Simulation summary

CrFeBr4 (Cm) by rev-vdW-DF2 -> calculated band gap 0.0 eV
MgCd2S3 (P63mc) by r²SCAN -> lattice constant a 4.117 Å, lattice constant c 20.04 Å, density 3.900 g/cm³, mean distance to the nearest neighbour 2.497 Å, shortest distance from S to its first shell of neighbours 2.448 Å, longest distance from S to its first shell of neighbours 2.552 Å
ordered Ge0.25Si0.75O2 (C2), -2.4% uniaxial strain along [010] by GGA-PBEsol -> energy relative to the unstrained cell 1.611 meV/atom, uniaxial stress, positive in tension -1.058 GPa
Ga4AlNAs4 (R3m) by GGA-PBEsol -> density 5.032 g/cm³, mean distance to the nearest neighbour 2.300 Å, lattice constant a 3.867 Å, lattice constant c 47.36 Å, mean distance from the N site to its 4 nearest neighbours 2.198 Å
WMo3 (Cmmm), -4.5% uniaxial strain along [010], other dimensions held by PET-OMAD-S (machine-learned potential) (remark: without LO-TO splitting) -> highest zone-center phonon frequency 280 cm-1
4H-zinc(II) selenide (P63mc) by PET-MAD-S 1.6 (machine-learned potential) -> volume 23 Å³/atom; vs measured: ZnSe (F-43m): volume = 22.55 Å³/atom (diffraction)
HfZrTi2Ge4Si4 (C222) by LAK -> density of states within about 0.4 eV of the Fermi level 0.319 states/eV per atom
Na2PtO3 (Fddd) by GGA-PBE -> lattice constant a 6.466 Å, lattice constant b 9.070 Å, lattice constant c 19.02 Å, density 6.884 g/cm³, mean distance to the nearest neighbour 2.155 Å, shortest distance from O to its first shell of neighbours 2.072 Å; vs measured: a = 6.282, b = 9.062, c = 18.838 Å (diffraction, on the paper's own axes)
InGaScAlO6 (Cm), at 7.5 GPa by PET-MAD-S 1.6 (machine-learned potential) -> volume 11 Å³/atom
Li2PdCd (Fm-3m) by r²SCAN -> lowest optical phonon at the zone centre (negative if imaginary) 88.89 cm⁻¹
TiSnO4 (Cmmm) by HSE -> calculated band gap 3.3 eV
ScInGaN3 (P3m1), +2.25% uniaxial strain along [1-100], other dimensions held by GGA-PBE -> calculated band gap 0.8 eV
magnesia (MgO) by GGA-PBEsol -> volume 9 Å³/atom; vs measured: volume = 9.34 Å³/atom (diffraction)
Pb2CGe (P-4m2) by DFT-LDA -> bulk modulus 67 GPa
ordered PbMgS1.75Se0.25 (Cm) by GGA-PBEsol -> formation energy -0.9 eV/atom
Mo2Co (Fm-3m), at 6 GPa by GGA-PBE -> density of states within about 0.2 eV of the Fermi level 1.189 states/eV per atom, mean Fermi velocity 3.535 10⁵ m/s
Mn7FeNi8 (Fmmm) by GGA-PBE -> lattice constant a 5.667 Å, lattice constant b 11.36 Å, lattice constant c 12.27 Å, density 7.655 g/cm³, mean distance to the nearest neighbour 2.511 Å, shortest distance from Ni to its first shell of neighbours 2.501 Å
wurtzite aluminum arsenide (P63mc), on the lattice of GaAs by HSE -> calculated smallest direct gap 2.557 eV; vs measured: unstrained AlAs (zincblende, F-43m): smallest direct gap = 3.14 eV (300 K, transmission)
Ca2Mg2HfScGe4 (Amm2), +1.6% biaxial strain in the (001) plane by r²SCAN -> density of states within about 0.2 eV of the Fermi level 0.322 states/eV per atom
GaAlAs2 (P3m1), P3m1 order with 50% unlike pairs by GGA-PBE -> volume 24 Å³/atom
ordered Ba0.5Sr0.5Zr0.5Ti0.5O3 (Pmm2) by SevenNet-l3i5 (machine-learned potential) (remark: without LO-TO splitting) -> highest zone-center phonon frequency 750 cm-1
ordered Ta0.5Nb0.5C (P-3m1) by GGA-PBEsol -> density of states within about 0.4 eV of the Fermi level 0.327 states/eV per atom
HfV3N4 (Cmmm) by vdW-DF-C09 -> net magnetic moment 0.1 μB/atom
InGa3Al2N6 (R3) by PET-OMAD-S (machine-learned potential) -> lowest optical phonon at the zone centre (negative if imaginary) 123.9 cm⁻¹
magnesium metasilicate (MgSiO3) (R3c), -2.4% uniaxial strain along [1-100] by rigid-ion Morse (force field) (remark: without LO-TO splitting) -> highest zone-center phonon frequency 957 cm-1; vs measured: unstrained MgSiO3 (R-3): highest zone-centre phonon = 802 cm⁻¹ (powder, 293 K, Raman spectroscopy)
InSb3Te6 (R3m) by PBE+D3 -> calculated band gap 0.0 eV
PbSi (I-4m2) by DFT-LDA -> density of states within about 0.2 eV of the Fermi level 0.497 states/eV per atom, mean Fermi velocity 11.54 10⁵ m/s
graphite (C) (P63/mmc) by vdW-DF (remark: without LO-TO splitting) -> highest zone-center phonon frequency 1498 cm-1; vs measured: highest zone-centre phonon = 1338 cm⁻¹ (polycrystal, UV Raman)
Cd5MnSe2Te4 (Cm) by GGA-PBE -> calculated band gap 0.5 eV
WTi2VSi4 (Pmm2) by SevenNet-l3i5 (machine-learned potential) (remark: doubtful: it relaxed to a cell whose proportions differ from the given one's by over 8%) -> lowest optical phonon at the zone centre (negative if imaginary) 113.4 cm⁻¹
Pt2Mo2SeTe7 (Pm) by GGA-PBEsol -> density of states within about 0.4 eV of the Fermi level 0.451 states/eV per atom
Ru4HfZrSi4 (P4/mmm) by r²SCAN -> lattice constant a 4.077 Å, lattice constant c 9.278 Å, density 8.468 g/cm³, mean distance to the nearest neighbour 2.486 Å